Simulation summary

Calculations on a neutral Nb-on-Se antisite (site 2 of 3) in a sheet of Nb2Mo3S7Se3 (30-atom cell) with LDA yield a theoretical largest spacing between adjacent energy levels near the Fermi level of 0.312 eV and a theoretical energy of the lowest unoccupied state relative to the highest occupied state of 0.000 eV. With r2SCAN+rVV10, we obtain for orthorhombic FeCo5Ni12(1 0 0) (Cmmm, orthorhombic) (10.4 Å thick layer) a density of states within about 0.2 eV of the Fermi energy of 0.901 states/eV per atom, a spin polarization near the Fermi level of -73.96 % and a maximum atom-resolved spin moment of 3.066 Bohr magnetons. Experiment gives undoped SnS (Pnma) a band gap of 1.1 eV. With HSE06, we obtain for antimony replacing sulfur (SbS) (site 1 of 2) in tetragonal tin(II) sulfide (SnS) (P4/m, tetragonal) (site fraction 1/16) a theoretical largest spacing between adjacent energy levels near the Fermi level of 0.570 eV and a theoretical energy of the lowest unoccupied state relative to the highest occupied state of 0.000 eV. With r²SCAN, we obtain for trigonal ZrTiSe3Te (P3m1, trigonal) (remark: doubtful) a density of states within about 0.4 eV of the Fermi energy of 0.245 states/eV per atom. Calculations on cubic Ca3PCl3 (Pm-3m, cubic) with HSE06 yield an incompressibility of 42 GPa. Calculations on the (001) surface of BaPd4B (Pnma) (6.0 Å film) with v2-sregTM yield a WF of 2.9 eV. With PBEsol, we obtain for orthorhombic GdRhSi (Pnma, orthorhombic) an a-axis length of 7.013 Å, a b of 4.278 Å, a cell length c of 7.067 Å, a volumetric mass density of 9.030 g/cm^3, an average nearest-neighbor distance ⟨dNN⟩ of 2.597 Å and a min. internuclear distance of 2.429 Å. Calculations on tetragonal WCoPt2 (I4/mmm, tetragonal) with r²SCAN yield an a-axis length of 3.801 Å, a cell length c of 7.859 Å, a volumetric mass density of 18.51 g/cm^3, an average nearest-neighbor distance ⟨dNN⟩ of 2.688 Å and a min. internuclear distance of 2.688 Å. With PBEsol, we obtain for tetragonal Au4Ag3Al (P4/mmm, tetragonal) an incompressibility of 141 GPa. With PBEsol, we obtain for Fe2PtAl3 (P4/mmm) a net magnetization of 0.1 Bohr magnetons per atom. Calculations on orthorhombic CaNiGa2(0 0 1) (Cmcm, orthorhombic) (17.2 Å thick layer) with LDA yield a theoretical E_gap of 0.0 eV. Calculations on Ti substituting for V in VCrB2 (Amm2) (1 in 7) with HSE12s yield a density of states within about 0.4 eV of the Fermi energy of 0.312 states/eV per atom. With HISS, we obtain for hexagonal Pt3Pd(0001) (P6_3/mmc, hexagonal) (7.0 Å thick layer) a WF of 6.0 eV. With PBEsol, we obtain for rhombohedral Ti3CrN4(11-20) (R-3m, rhombohedral) (5.9 Å thick layer) (remark: doubtful) a density of states within about 0.2 eV of the Fermi energy of 0.552 states/eV per atom and a spin polarization near the Fermi level of 7.35 %. Calculations on a neutral Mg vacancy (next to 3 S and 1 Se) in Mg3Cd5S6Se2 (Cm) (32-atom cell, from the pure elements) with vdW-DF2 (remark: doubtful: it includes the strain energy of another functional's geometry) yield a formation energy of 5.1 eV. With HSE06, we obtain for Ta4Pt4Al3In (P-43m) an electron band mass of 0.22 m_e. Calculations on trigonal RhCoCu2Al6(11-20) (P3m1, trigonal) (8.1 Å thick layer) with r²SCAN yield a surface energy γ of 1.6 J m⁻². With r²SCAN, we obtain for Mo substituting for V (site 1 of 2) in LiPVO4F (P-1) (16.7% Mo) a theoretical energy of the lowest unoccupied state relative to the highest occupied state of 0.571 eV. With PET-MAD-S 1.6 (machine-learned potential), we obtain for tin replacing zinc (SnZn) in rhombohedral Mg4Au2Zn (R-3m, rhombohedral) (site fraction 1/7) a ΔE_sub of 0.3 eV. Calculations on iron replacing manganese (FeMn) in tetragonal dimanganese boride (Mn2B) (I4/mcm, tetragonal) (site fraction 1/16) with HSE06 (remark: doubtful: it includes the strain energy of another functional's geometry) yield a ΔE_sub of -10.7 eV. Experiment gives TiSi2 (Fddd) a formation enthalpy of -160 kJ/mol, or -0.554 eV/atom (mass spectrometry). With PET-OMAD-S (machine-learned potential), we obtain for C40 titanium disilicide an E_form of -0.7 eV per atom. Calculations on hexagonal Y2Rh3Si (P6_3/mmc, hexagonal) with PBEsol (remark: without LO-TO splitting) yield a highest Γ-point phonon frequency of 348 cm-1. Calculations on tetragonal YRuSi (P4/nmm, tetragonal) with HISS yield a theoretical E_gap of 0.0 eV. With HISS, we obtain for a two-dimensional structure of triclinic BaRh2F12 (P-1, triclinic) (2-layer stack) a valence band maximum below the vacuum level of 11.6 eV.